- HfZr3Ir2Ga6 (#160): DFT (PBEsol) volume 16.4 Å³/atom
- VFeNiZn3 (#139): SevenNet-l3i5 (machine-learned potential) volume 12.8 Å³/atom
- MoOI3Cl (Cm): rev-vdW-DF2 volume 28.3 Å³/atom
- LaPdGeP (#129): PET-OMat-S (machine-learned potential) volume 21.6 Å³/atom
- K2NiCl5 (#107): r2SCAN50 volume 27.8 Å³/atom
- TaAu2 (#65): r2SCAN+SOC volume 17.0 Å³/atom
- Mg2Cd3S4Te (R3m): DFT (r2SCAN) volume 26.3 Å³/atom
- Sr4Al3In (#6): DFT (PBEsol) volume 36.7 Å³/atom
- Cd2Pt2SiGe (#26): DFT (r2SCAN) volume 17.5 Å³/atom
- Sr2PdAg (#11): PET-OMat-S (machine-learned potential) volume 29.8 Å³/atom
- WRh3 (Pmmn): DFT (r2SCAN) volume 14.1 Å³/atom; vs measured: WRh3 (P63/mmc): volume = 14.00 Å³/atom (diffraction)
- CaAu5Ga2 (#71): DFT (r2SCAN) volume 19.7 Å³/atom
- CdAt2 (#166): HSE06+D3 volume 39.8 Å³/atom
- Ca2Mg2SiGe (#74): DFT (r2SCAN) volume 23.4 Å³/atom
- Pd2Ge (I4/mmm): SevenNet-0 (machine-learned potential) (remark: doubtful: it relaxed to a cell whose proportions differ from the given one's by over 8%) volume 16.8 Å³/atom
- Gd3Ag3Si2Ge (P-62m): SevenNet-0 (machine-learned potential) volume 21.0 Å³/atom
- Ag6Au (#69): PET-OMat-S (machine-learned potential) volume 17.8 Å³/atom
- VMn5Ga4 (P4/mmm): DFT (PBEsol) volume 12.3 Å³/atom
- Ti4GeSi (#124): DFT (PBEsol) volume 15.5 Å³/atom
- cubic caesium silver bismuth iodide: DFT (r2SCAN) volume 44.8 Å³/atom
- Ga2AlInP3As (Cm): GFN1-xTB (tight binding) volume 23.0 Å³/atom
- Ce2Pt5RhB2 (I4/mmm): SevenNet-0 (machine-learned potential) volume 16.7 Å³/atom
- Zr4C2SbS (#187): DFT (r2SCAN) volume 16.8 Å³/atom
- Nb6IrAu (#200): SOGGA volume 16.8 Å³/atom
- In4Al2P2Sb3As (#6): DFT (PBEsol) volume 28.1 Å³/atom
- Zr3AlSe (#63): DFT (PBEsol) volume 20.9 Å³/atom
- LaSc2Ga4 (#71): MACE-MPA-0 (machine-learned potential) volume 21.9 Å³/atom
- SnSSe (P63mc): r2SCAN+D3(BJ) volume 24.7 Å³/atom
- Ba4Pt8As3P (C222): PET-MAD-S 1.6 (machine-learned potential) volume 27.5 Å³/atom
- LaLu3Al4O12 (#229): MACE-MPA-0 (machine-learned potential) volume 10.1 Å³/atom
- CaLaNiCu (#38): DFT (r2SCAN) volume 23.2 Å³/atom
- Rb3KZnP2 (#160): PET-MAD-S 1.6 (machine-learned potential) volume 37.2 Å³/atom